Computed values

Calculations on RhBiSe (space group P213, No. 198) (pressure: 6 GPa) with r²SCAN yield a volume of 20.3 Å³/atom.
Calculations on Zr3Pt3Ge2Si (space group P-62m, No. 189) with HSE06 yield a volume of 16.8 Å³/atom.
Experiment gives C10H12N2O8S2 (P-1) a volume of 10.53 Å³/atom (diffraction). With rVV10, we obtain for C10H12N2O8S2 (space group P-1, No. 2) a volume of 10.3 Å³/atom.
Calculations on CoSbS3 (space group C2/m, No. 12) with LDA yield a volume of 18.7 Å³/atom.
In experiments on unstrained PdCu3 (Pm-3m), the volume is 12.56 Å³/atom (diffraction). With vdW-DF2, we obtain for L12 PdCu3 (space group Pm-3m) (-3% uniaxial strain along [111]) a volume of 14.1 Å³/atom.
With PBEsol, we obtain for ordered Ge0.25Sn0.75Te0.25Se0.75 (space group Imma, No. 74) (Imma-type order, 42% pairs of dissimilar atoms) a volume of 26.3 Å³/atom.
Measurements on MoGe2 (Pnma) find a volume of 15.65 Å³/atom (diffraction). Calculations on α-molybdenum digermanide with r²SCAN+D3(BJ) yield a volume of 15.5 Å³/atom.
Calculations on Sn2Zn3Te2O3 (space group P1, No. 1) with r²SCAN+D3(BJ)-ATM yield a volume of 20.6 Å³/atom.
Calculations on CaNi3Si2 (space group P6/mmm, No. 191) ((10-10) in-plane biaxial strain of +2%) with PBEsol yield a volume of 14.0 Å³/atom.
Calculations on ordered Rb1.5K0.5CuAs (space group Pm, No. 6) with PET-MAD-S 1.6+D3(BJ) (machine-learned potential) yield a volume of 29.3 Å³/atom.
Calculations on Lu3InN2 (space group P63/mmc, No. 194) with PBEsol yield a volume of 16.9 Å³/atom.
With PET-OMAD-S (machine-learned potential), we obtain for B3N2As (space group P3m1) a volume of 8.2 Å³/atom.